Simulation summary

W3MoSi8 in Cmmm, (010)-plane biaxial strain: +3.6% by DFT (r2SCAN) -> volume 14.3 Å³ per atom
WMo in Fd-3m by r2SCAN+SOC -> volume 15.8 Å³ per atom
CrTeO6 in P4/mmm by LAK -> volume 12.6 Å³ per atom
monoclinic carbon tetrabromide in C2/c, under 6 GPa pressure by PET-OMAD-S+D3(BJ) (machine-learned potential) -> volume 21.0 Å³ per atom; vs observed: CBr4 (C2/c) at ambient pressure: volume = 31.88 Å³/atom (diffraction)
A15 V3Au by MS-PBEl -> volume 14.2 Å³ per atom; vs observed: V3Au (Pm-3m): volume = 15.57 Å³/atom (diffraction)
C6H2B2Cl2O4 in P-1, under 1 GPa pressure by DFT (LDA) -> volume 11.1 Å³ per atom; vs observed: C6H2B2Cl2O4 (P-1) at ambient pressure: volume = 13.04 Å³/atom (100 K, diffraction)
CaBi2O6 in P-31m by DFT-PBEsol -> volume 14.8 Å³ per atom
CoPdNi3 in Imm2, +2.4% [001] uniaxial strain by DFT-PBEsol -> volume 11.4 Å³ per atom
In2AlN2As in P3m1 by DFT (LDA) -> volume 16.3 Å³ per atom
Fe5Sn2Si in Cmmm by PET-OMat-S (machine-learned potential) (remark: not the ground state) -> volume 13.4 Å³ per atom
KAuCl4 (potassium tetrachloroaurate(III)) in C2/c by DFT-PBEsol -> volume 27.4 Å³ per atom; vs observed: KAuCl4 (P21/c): volume = 27.61 Å³/atom (diffraction)
CoSn2 (cobalt distannide) in I4/mcm by SevenNet-l3i5 (machine-learned potential) -> volume 18.6 Å³ per atom; vs observed: volume = 18.42 Å³/atom (diffraction)
ZrPdSi in Pnma, +1.5% biaxial strain in the (001) plane by r2SCAN+D3(BJ) -> volume 16.5 Å³ per atom
SrY2Te4 in P2/m by SCAN -> volume 37.0 Å³ per atom
HgSb2 in P-3m1 by PET-OMat-S (machine-learned potential) -> volume 31.6 Å³ per atom
In2Al6Sb5As3 in P3m1, -1% biaxial strain in the (0001) plane by DFT-PBEsol -> volume 27.7 Å³ per atom
W4Cr9 in R-3m, (0001)-plane biaxial strain: -0.8% by hybrid DFT (HSE06) -> volume 12.6 Å³ per atom
C6H16CoN10O8 in P-1, (001)-plane biaxial strain: +2.4% by HSE06+D3 -> volume 8.8 Å³ per atom; vs observed: unstrained C6H16CoN10O8 (P-1): volume = 8.76 Å³/atom (193 K, diffraction)
La4Ti3O12 in R-3, (11-20)-plane biaxial strain: -3% by DFT (r2SCAN) -> volume 11.9 Å³ per atom; vs observed: unstrained La4Ti3O12 (R-3): volume = 12.33 Å³/atom (diffraction)
Ca2LaPt2PdGa3 in Amm2, under 9 GPa pressure by SG4 -> volume 18.3 Å³ per atom
Cu2CoS3 in Pmmn by PET-MAD-S 1.6 (machine-learned potential) -> volume 17.3 Å³ per atom
In5Ga2NSb6 in R3m by DFT (r2SCAN) -> volume 30.5 Å³ per atom
PbGe2Si5 in Pmm2, under 8 GPa pressure by DFT (r2SCAN) -> volume 20.9 Å³ per atom
C16H24Cl2N2O4 in P-1 by PET-OMAD-S+D3(BJ) (machine-learned potential) -> volume 8.3 Å³ per atom; vs observed: volume = 8.71 Å³/atom (100 K, diffraction)
UPSe in P4/nmm by rVV10 -> volume 22.0 Å³ per atom; vs observed: volume = 21.30 Å³/atom (diffraction)
Ti2Pt3 in Cmcm by PET-OMat-S (machine-learned potential) -> volume 15.9 Å³ per atom
YSc2S3 in P-3m1 by DFT-PBEsol -> volume 18.2 Å³ per atom
TiNb2WCo2 in I4mm, (001)-plane biaxial strain: +3% by DFT (r2SCAN) -> volume 15.3 Å³ per atom
Sc2HfIn in P4/mmm by DFT (r2SCAN) -> volume 22.8 Å³ per atom
C6H4F8N2O6 in P-1, (100)-plane biaxial strain: +1.6% by PET-OMat-S+D3(BJ) (machine-learned potential) -> volume 11.7 Å³ per atom; vs observed: unstrained C6H4F8N2O6 (P-1): volume = 11.69 Å³/atom (293 K, diffraction)
TiRuO3 in R3c by DFT (r2SCAN) -> volume 10.3 Å³ per atom
MgYRh2Ge2 in P-3m1 by hybrid DFT (HSE06) -> volume 17.3 Å³ per atom